DFT results

## Ba2GaSn3 (Cm)
r2SCAN results
volume: 34 Å³/atom

## La3Bi2Te (Immm)
r2SCAN+rVV10 results
volume: 35 Å³/atom

## Cs₃Ag₂CdBr₉ (No. 164)
r2SCAN+rVV10 results
volume: 32 Å³/atom

## C13H15NOS2 (P21)
r2SCAN+rVV10 results
volume: 10 Å³/atom

## NiAl₅ (No. 140)
r2SCAN results
volume: 15 Å³/atom

## ScAuPb (No. 216)
r2SCAN results
volume: 24 Å³/atom

## CaPt₃Si₂ (No. 12)
r2SCAN results
volume: 17 Å³/atom

## La₂Sb₅ (No. 11)
r2SCAN+rVV10 results
volume: 32 Å³/atom

## SrPt₅Au₇ (No. 44)
r2SCAN results
volume: 18 Å³/atom

## ScFeNiSi₂ (No. 119)
r2SCAN results
volume: 14 Å³/atom

## ZrCo₄Ga (No. 216)
r2SCAN results
volume: 13 Å³/atom

## Sr2Zn3AlGe4 (P-4m2)
r2SCAN results
volume: 21 Å³/atom

## Sr₂Rh₅Cu₅ (No. 47)
r2SCAN results
volume: 16 Å³/atom

## MoPt9In2 (P4/mmm)
r2SCAN results
volume: 16 Å³/atom

## SrNi₂P (No. 166)
r2SCAN results
volume: 17 Å³/atom

## InSnO₂F (No. 99)
r2SCAN+rVV10 results
volume: 15 Å³/atom

## ScCoSi₃ (No. 65)
r2SCAN results
volume: 15 Å³/atom

## Al₂AsP (No. 122)
r2SCAN results
volume: 22 Å³/atom

## BaAgSb (No. 187)
r2SCAN+rVV10 results
volume: 31 Å³/atom
experiment: BaAgSb (P63/mmc): volume 30.99 Å³/atom (diffraction)

## LiFePuO6 (P42nm)
r2SCAN results
volume: 11 Å³/atom

## Sr₂Ag₃In₄Al (No. 115)
r2SCAN results
volume: 25 Å³/atom

## Y₃CrPd₁₂ (No. 123)
r2SCAN results
volume: 17 Å³/atom

## NaCo2AlF8 (P2/m)
r2SCAN+U results
volume: 11 Å³/atom

## Nb6Ru2Al (C2/m)
r2SCAN results
volume: 16 Å³/atom

## CsGaGeSe₃ (No. 63)
r2SCAN+rVV10 results
volume: 29 Å³/atom

## Sr₂₁Co₁₄O₄₃ (No. 2)
r2SCAN+U results
volume: 14 Å³/atom

## HfCuZn₂ (No. 63)
r2SCAN results
volume: 15 Å³/atom

## La₂CeTbN₄ (No. 10)
r2SCAN results
volume: 17 Å³/atom

## Na4Ag (I41/a)
r2SCAN results
volume: 32 Å³/atom

## Ti₁₃Sn₃ (No. 38)
r2SCAN results
volume: 18 Å³/atom

## VNiPd₂ (No. 139)
r2SCAN results
volume: 13 Å³/atom

## YPtAl5 (P4/mmm)
r2SCAN results
volume: 18 Å³/atom